Nd₂NiO₄ (space group I4/mmm); rigid-ion Morse (force field); volume: 14.1 Å³ per atom; vs experiment: volume 12.96 Å³/atom (diffraction)
ordered Mg₀.₇₅Zn₀.₂₅S (space group C2/m), -1.2% biaxial strain in the (010) plane; DFT-r2SCAN; d_max from Zn to its first coordination shell: 2.550 Å; strain along the (010) plane normal: 0.721 %
AlVO4 (space group I-4m2), -0.5% biaxial strain in the (100) plane; PBE0; theoretical smallest valence-to-conduction band gap at the same k-point: 2.539 eV
ordered Ba₀.₅Ca₀.₅ZrO₃ (space group P4/mmm); LAK (remark: doubtful: it includes the strain energy of another functional's geometry); ΔH_f: -3.55 eV per atom
rutile tin dioxide, +2% biaxial strain in the (001) plane; MACE-MPA-0 (machine-learned potential); volume: 12.9 Å³ per atom; vs experiment: unstrained SnO2 (P42/mnm): volume 11.92 Å³/atom (diffraction)
HfSn2Se6, sheet, -0.75% biaxial strain in its plane; revPBE; theoretical smallest valence-to-conduction band gap at the same k-point: 0.989 eV
ordered PtGe₀.₅Si₀.₅ (space group Pmma), +3% biaxial strain in the (001) plane; PET-OMat-S (machine-learned potential); volume: 16.4 Å³ per atom
C15 ScIr2 (space group Fd-3m); DFT-r2SCAN; density of states within about 0.2 eV of the Fermi energy: 0.601 states/eV per atom; polycrystalline shear modulus in the Voigt-Reuss-Hill approximation: 107.3 GPa; Hill-averaged Young's modulus: 279.6 GPa; stiffness matrix element C11: 340.7 GPa; stiffness matrix element C12: 183.5 GPa; stiffness matrix element C44: 132.2 GPa
HfZrTaSe₆, 2D sheet; DFT-PBEsol (remark: doubtful); density of states within about 0.2 eV of the Fermi energy: 0.422 states/eV per atom
Ti₃PdSi₄ (space group Pm), +2% biaxial strain in the (001) plane; DFT-r2SCAN; theoretical bandgap energy: 0.00 eV
Li4AgF5 (space group C2/m), +1.5% biaxial strain in the (001) plane; DFT-PBEsol; lattice parameter a: 9.703 Å; unit-cell edge length b: 2.876 Å; cell length c: 7.926 Å; calculated density: 3.879 g cm⁻³; average nearest-neighbour interatomic distance: 2.008 Å; min. Li–1NN distance: 1.923 Å
ordered Sn₀.₁₂₅Si₀.₈₇₅ (space group P4̄3m), +1.5% uniaxial strain along [110], other dimensions held; PET-OMat-S (machine-learned potential); frequency of the lowest Γ-point optical mode (negative values denote imaginary frequencies): 99.81 cm-1
Mg2HfGeO6 (space group R3); DFT-PBE; average electron effective mass: 0.48 m₀
TiSiC₂ (space group P6₃mc); DFT (LDA); average electron effective mass: 0.36 m₀
C₃Hf₃N₈ (space group Imm2); PET-OMAD-S (machine-learned potential) (remark: without LO-TO splitting); highest phonon wavenumber at q = 0 (without LO–TO splitting): 1356 cm-1
TiMoS₄ (space group P6̄m2); DFT (LDA); volume: 17.2 Å³ per atom
Ag₃Cu₃Sn₂ (space group Pm); DFT-PBE (remark: without LO-TO splitting); highest phonon wavenumber at q = 0 (without LO–TO splitting): 182 cm-1
WTeMoO₉ (space group P3m1); PET-MAD-S 1.6 (machine-learned potential); volume: 13.6 Å³ per atom
AgCrS₂ (silver chromium disulfide) (space group R3m), -4.5% biaxial strain in the (0001) plane; revPBE; max. atomic spin moment m_s: 2.621 μB; vs experiment: AgCrS2 (R3m): ordered moment 2.66 μB (for Cr, at 1.5 K, by neutron diffraction, on a powder)
ZrSi5C6 (space group P3m1); DFT-PBEsol; ΔH_f: -0.14 eV per atom
CdZnSe2 (space group P3m1); DFT-PBEsol (remark: without LO-TO splitting); highest phonon wavenumber at q = 0 (without LO–TO splitting): 225 cm-1
Pt2Pd2GeSi3 (space group Pm), -2.4% biaxial strain in the (001) plane; rev-vdW-DF2; theoretical bandgap energy: 0.00 eV
ordered Sc₀.₅In₀.₅N (space group P3m1), at 5 GPa; DFT-PBEsol; lattice parameter a: 3.515 Å; cell length c: 5.334 Å; calculated density: 5.464 g cm⁻³; average nearest-neighbour interatomic distance: 2.090 Å; mean distance between the indium site and the 4 closest atoms: 2.133 Å
2H-silicon carbide, started as wurtzite; GW (G₀W₀@PBE); theoretical smallest valence-to-conduction band gap at the same k-point: 5.005 eV; vs experiment: SiC (cubic, F-43m): smallest direct gap 6.0 eV (300 K)